DFT results

formula & symmetry & system & lab value & functional & remark & theoretical smallest direct gap [eV] \\
\hline
HfSnS4 & P21/m & - & - & r²SCAN+D3(BJ) & - & 1.722 \\
trigonal SrPtWO$_6$ (11$\bar{2}$0) surface & #149 & 10.5 Å thick layer & - & HSE06 & doubtful: a missing or small moment may come from starting with too little spin, or none & 1.696 \\
orthorhombic ordered GaP$_{0.4}$Sb$_{0.6}$ (100) surface & #44 & 6.2 Å thick layer & GaP0.4Sb0.6 (alloy, zinc blende, F-43m): band gap = 1.04 eV (film, 300 K, spectroscopic ellipsometry) & HSE06 & - & 0.874 \\
orthorhombic TlOCl & #59 & nanosheet, 1L nanosheet & - & HSEsol & - & 2.608 \\
orthorhombic SrZnO$_2$ (100) surface & #62 & 14.5 Å thick layer & SrZnO2 (Pnma): band gap = 3.95 eV (nanostructure, optical absorption edge) & HSE03 & doubtful: the cells may differ in a second way, such as a distortion that only some of them made, so their differences needn't come from the stated change & 2.252 \\
orthorhombic ordered Hg$_{0.5}$Zn$_{0.5}$Te (100) surface & #33 & 3.8 Å thick layer & - & HISS & - & 2.476 \\
Cs2CaSe2 & Ibam & - & - & HSE06 & - & 3.424 \\
cubic Fr$_2$Se (110) surface & #225 & 14.9 Å thick layer & - & HSE06 & - & 1.934 \\
monoclinic NbCuTe$_2$ (010) surface & #11 & 3.8 Å thick layer & - & HSE06 & - & 0.972 \\
monoclinic In$_2$GaAl$_2$As$_5$ (100) surface & #5 & 13.9 Å thick layer & - & r2SCAN & - & 1.271 \\
Ca6Sn2O & P-3m1 & - & - & OFR2 & doubtful: the gap is so narrow that the bands may be crossed or inverted & 0.126 \\
trigonal YHBrI & #164 & nanosheet, 3L & - & rVV10 & - & 3.269 \\
Cd4ZnTe5 & Cm & - & Cd4ZnTe5 (alloy, F-43m): band gap = 1.57 eV (300 K, optical transmission cut-on) & HSE06 & - & 1.575 \\
monoclinic Li$_3$AlGa$_2$O$_6$ (010) surface & #8 & 9.2 Å thick layer & - & HSE06 & - & 3.572 \\
fluorite CaF$_2$ (311) surface & - & 21.2 Å thick layer & bulk CaF2 (fluorite, Fm-3m): smallest direct gap = 11.7 eV (single crystal, Γ15-Γ1 interband transition, above exciton peak, reflection spectra) & HISS & - & 8.588 \\
orthorhombic SrMgZn$_2$F$_8$ (100) surface & #65 & 10.1 Å thick layer & - & HISS & - & 7.061 \\